First-principles data

compound, functional, average volume per atom [A^3/atom], expt.
rock-salt niobium(IV) carbide, DFT (r2SCAN), 11.3, volume = 11.16 Å³/atom (diffraction)